Calculated properties

At the r2SCAN+rVV10 level, K2ZnSnTe4 (#121) shows an atomic volume of 32.6 Å³/atom. According to HSEsol, Ag8In8Te15Cl (#5) has a net magnetic moment μ of 0.00 μ_B/atom. According to r2SCAN, against HSE06's band edges, Fe_Al in Sr12Al14O33 (#82) has an EC − ED of 2.01 eV, an acceptor level above the VBM of 2.74 eV and a deepest defect level measured from the nearest band edge of 0.83 eV. According to r²SCAN, YCo2GeC (Cmcm) has a density of 7.17 g/cm3, a formation energy with respect to competing phases of -9 meV atom⁻¹, a cohesive energy of 5.46 eV/atom and an electronic DOS g(EF) of 0.32 per eV per atom. According to r²SCAN, a (203) slab of Ir5Pt (#123) has an electron work function of 5.22 eV. Measurements on SrRuO3 (Pnma) find a shear modulus of 60.1 GPa (sound velocities) and a Young's modulus of 161 GPa (sound velocities). At the r²SCAN level, SrRuO3 (#62) shows a shear modulus of elasticity of 78 GPa and an elastic modulus of 205 GPa. At the r²SCAN level, TiRhZn (P63/mmc) shows an atomic volume of 14.4 Å³/atom. At the r2SCAN+U level, BaCrF5 (#19) shows a largest local moment of 2.38 μ_B, a saturation magnetisation μ_0M_s of 0.00 T and a min(E_non-FM) − EFM of -1 meV per magnetic atom. According to HSE06, double perovskite NaBa2ReO6 has a computed band gap of 3.30 eV. At the r2SCAN+rVV10 level, Ag3SnTe4 (#121) shows a density of 6.16 g/cm3, a formation energy with respect to competing phases of 45 meV atom⁻¹, a cohesive energy of 2.96 eV/atom and an electronic DOS g(EF) of 0.52 per eV per atom. At the r²SCAN level, a (01-12) slab of Fe2Co3Si (#164) shows a surface energy of 2.41 J/m^2. According to r²SCAN, HfTa3Ga2 (#123) has a net magnetic moment μ of 0.00 μ_B/atom.